First-principles data

crystal  space group  functional  formation energy [eV per atom]  measured
orthorhombic Ti$_{5}$Bi$_{2}$As$_{2}$  Cmce  DFT-r2SCAN  -0.6  -
orthorhombic K$_{2}$VF$_{5}$  Immm  r2SCAN+U  -3.2  -
monoclinic La$_{3}$PuO$_{6}$Cl$_{3}$  P2$_{1}$  r2SCAN+U  -3.2  -
TlCu2OsCl8  P-1  r2SCAN+U+rVV10  -0.7  -
La3Cu8Zn  P3m1  DFT-r2SCAN  -0.1  -
orthorhombic BaIn$_{2}$GaGe  Imm2  DFT-r2SCAN  -0.4  -
monoclinic Ca$_{2}$CuRh$_{3}$O$_{8}$  Cm  r2SCAN+U  -1.6  -
tetragonal ScAu$_{6}$Si$_{2}$  P4/mmm  DFT-r2SCAN  -0.3  -
Zr2Ni  Pnma  DFT-r2SCAN  -0.3  Zr2Ni (I4/mcm): formation enthalpy -112 kJ/mol, or -0.386 eV/atom (powder, calorimetry)
Ta4Nb3W  Pmna  DFT-r2SCAN  0.0  -
orthorhombic YZr$_{2}$Cu$_{4}$Si$_{4}$  Immm  DFT-r2SCAN  -0.6  -
SrLaBi2S6  P21/c  r2SCAN+rVV10  -1.4  -
orthorhombic CsK$_{2}$AgCl$_{4}$  Cmcm  r2SCAN+rVV10  -1.9  -
Pu2Os3Si  R-3m  DFT-r2SCAN  -0.3  -
tetragonal Rb$_{2}$NiRhF$_{6}$  I4/mmm  r2SCAN+U  -2.4  -
cubic Tl$_{4}$LaNp$_{3}$O$_{12}$  Im$\bar{3}$m  DFT-r2SCAN  -2.5  -